When a (100) film of FePtNi (about 8 Å thick (on the ordered crystal's own axes)) is calculated with optB86b-vdW, the density of states within about 0.2 eV of the Fermi energy is 1.013 states/eV per atom, the spin polarization near the Fermi level is -63.68 % and the highest spin magnetic moment among all atomic sites is 2.956 μB.

We ran HSE12s on CaBaSb(001) (P4/nmm) (thickness t = 17.6 Å) and found that its density of states within about 0.2 eV of the Fermi energy is 1.581 states/eV per atom.

We ran PBEsol on Zr substituting for U in Cu4AgU (F-43m) (1 of 4 replaced) (remark: not the ground state) and found that its density of states within about 0.4 eV of the Fermi energy is 1.187 states/eV per atom, its spin polarization near the Fermi level is 64.61 %, its net spin magnetization integrated over the cell is 4.241 μB and its highest spin magnetic moment among all atomic sites is 1.487 μB.

We ran HSE06 on Al substituting for Sn in tetragonal perovskite TiSnO3 (P4mm) (1 of 8 replaced) and found that its calculated maximum gap around the Fermi energy is 1.759 eV, its calculated HOMO-LUMO energy gap ΔEHL is 0.000 eV, its net spin magnetization integrated over the cell is 0.998 μB and its highest spin magnetic moment among all atomic sites is 0.142 μB. When undoped TiSnO3 (R-3) is measured, the band gap is 1.82 eV (powder, diffuse reflectance).